formula; space group; system; measured; functional; remark; result
Y3CuO; Cmcm, orthorhombic; -; -; DFT (r2SCAN); the magnetic order is undecided; "maximum magnetic moment on an individual atom 0.07 μB; μ_0M_s 0.06 T; absolute value of the spin polarization at EF 30 %"
Rb11Al10Si10; I4/m, tetragonal; -; -; r2SCAN+rVV10; -; formation energy from the elements -0.08 eV per atom
BiAlSnO6; P4_2nm, tetragonal; -; -; r2SCAN+rVV10; -; formation energy from the elements -1.95 eV per atom
NaNbS6; Cmcm; -; -; DFT (r2SCAN); -; magnetic moment 0.00 μB/atom
NaMg6GaS8; Fm-3m, cubic; -; -; DFT (r2SCAN); -; "mass per unit volume 2.89 g/cc; ΔE vs. competing phases 41 meV per atom; cohesive energy 3.86 eV per atom"
Si3CO4; C2/c, monoclinic; -; -; DFT (r2SCAN); -; formation energy from the elements -2.30 eV per atom
Mg3In2Sn3As8; P-42m; Ge on In's site; -; derived from HSE06, and from a hydrogen-like model (on r2SCAN+rVV10's band mass), and from the study of a defect (r2SCAN+rVV10, against HSE06's band edges); -; formation energy of ionized Ge with the Fermi level at the conduction band minimum -0.66 eV
Zr6GeBiN2; Pmmn, orthorhombic; -; -; DFT-PBEsol; -; "mass per unit volume 8.14 g/cc; ΔE vs. competing phases 1 meV per atom; DOS at EF 0.41 per eV per atom"
La3GaTe2; Fddd, orthorhombic; -; -; r2SCAN+rVV10; -; "elongation of the equilibrium crystal habit 1.01; flatness of the Wulff construction 1.01; area fraction of the dominant facet family in the Wulff shape 66 %; average surface energy of the equilibrium crystal shape 0.69 J m⁻²; formation energy of a 5 nm nanoparticle -1.239 eV per atom"
Y2Be2SiO7; P-421m; (211) surface; -; DFT (r2SCAN); -; surface energy σ 1.67 J m⁻²
Cu4Mg8Al3GeSe16; P-42m, tetragonal; -; -; r2SCANh; -; volume per atom 24.1 Å³ per atom
In3Al3SiS8; P-1, triclinic; -; -; hybrid DFT (HSE06); -; calculated min. direct gap 2.45 eV
AuTaO3; C2/m, monoclinic; -; -; HSE06 with spin-orbit coupling; -; calculated band gap 2.47 eV
AgI; F-43m; -; volume = 34.31 Å³/atom (diffraction); r2SCAN+rVV10; -; volume per atom 34.6 Å³ per atom
SrLaHfIrO6; Pc, monoclinic; -; -; DFT (r2SCAN); -; volume per atom 13.1 Å³ per atom
Ni3GaTe2; P6_3/mmc, hexagonal; -; -; DFT (r2SCAN); -; formation energy from the elements -0.29 eV per atom